Compound; Symmetry; System; Theory; Remark; Result; lab value
GdMgNi4; F-43m; (311) surface; r2SCAN; -; specific surface energy 1.75 J m-2; -
scheelite SrWO4; I41/a; Ac on Sr's site; the study of a defect in HSE06 (with r2SCAN's lattice and size correction); -; "HSE06 donor charge transition level below the conduction band minimum 0.91 eV; deepest defect level from the nearest band edge (HSE06) 0.91 eV"; -
PbS3; P21/m; (101) surface; r2SCAN+rVV10; -; specific surface energy 0.26 J m-2; -
Zr5N6; C2/m; -; r2SCAN; -; "r2SCAN full-QHA average linear CTE at room temperature 8.2 ppm/K; absolute ratio of negative- to positive-Grüneisen mode contributions to thermal expansion at room temperature, calculated with r²SCAN 0.00 %"; -
HgSnS3; Cc; -; r2SCAN; -; E_f -0.29 eV/atom; -
Ba2LaRuO6; C2/m; -; r2SCAN; -; "largest atomic magnetic moment 1.61 Bohr magnetons; magnetisation μ0M 0.00 T; magnetic energy difference ΔE = E_other − EFM (lowest-energy other order) -33 meV per magnetic atom"; ordered moment 1.96 μB (for Ru, give or take 0.1, by neutron diffraction)
FePdSb6; Pn-3; -; r2SCAN; -; volume per atom 24.6 Å³/atom; -
Sc5Bi4Se; I4/mmm; -; r2SCAN+rVV10; -; "elongation of the Wulff shape 1; equilibrium crystal shape (ECS) flatness 1; ⟨γ⟩_Wulff 0.585 J m-2; formation energy at a particle size of 5 nm -0.886 eV/atom; sphericity of the equilibrium crystal shape 0.81"; -
MgZn2Te3; Cc; fluorine interstitial; r2SCAN+rVV10; may include the filling of a band; interstitial fluorine binding energy 3.05 eV; -
K2CdSnO4; C2; -; r2SCAN+rVV10; -; "density 4.52 g cm⁻³; formation energy ΔEcp relative to the most competing phases 68 meV per atom; cohesive energy of the solid 3.90 eV/atom"; -
Co2P2O7; P21/c; neutral O vacancy; r2SCAN+U; -; change in total supercell magnetisation on introducing a vacancy 0.00 Bohr magnetons; -
Lu3Zr4N8; C2/m; -; r2SCAN; -; bulk elastic modulus 203 GPa; -
TaNb15B16; Cmm2; (010) surface; r2SCAN; -; specific surface energy 3.32 J m-2; -
PbTe3; P-421m; -; HSE06+D3; -; "theoretical smallest valence-to-conduction band separation at the same k-point 0.48 eV; theoretical energy gap including spin-orbit interaction 0.00 eV; density 8.28 g cm⁻³; formation energy ΔEcp relative to the most competing phases 100 meV per atom"; -
orthorhombic As2O5; -; -; HSE06; -; theoretical bandgap energy 3.77 eV; -
LiCuIn4; I4/mcm; -; r2SCAN; -; E_f -0.12 eV/atom; -
KClO2; Cmcm; -; HSE06; -; theoretical smallest valence-to-conduction band separation at the same k-point 4.73 eV; -
AgCr5S8(001) surface; P21/m; -; r2SCAN; -; r2SCAN molecular adsorption energy of H2 -0.29 eV; -
GaSn2As; I-42d; -; r2SCAN+rVV10; -; "modulus of rigidity (G) 30 GPa; elastic modulus 76 GPa"; -
stannite Ag2CdGeSe4; -; -; r2SCAN; -; "density 5.62 g cm⁻³; formation energy ΔEcp relative to the most competing phases 10 meV per atom; cohesive energy of the solid 2.97 eV/atom"; -
Ca5Ta4O15; P-3c1; -; r2SCAN; -; "self-trapping energy EST of a hole 0.90 eV; self-trapped hole (STH) level above Ev 2.37 eV"; -
USb2O6; C2/m; -; r2SCAN+U+rVV10; -; E_f -2.32 eV/atom; -
ScCoGe2; Pbam; double counting: fixed, kelvin: 600; r2SCAN+DMFT at 600 K with a fixed double counting; -; DMFT magnetic-ion character of the band-edge states (lesser of the two edge values, 0 if there is no gap or a broad band defines it) 0.00 %; -
ordered MgTe0.5S0.5; I-42d; -; DD-r2SCANH with spin-orbit coupling; -; DD-r2SCANH minimum direct gap minus fundamental gap 0.00 eV; -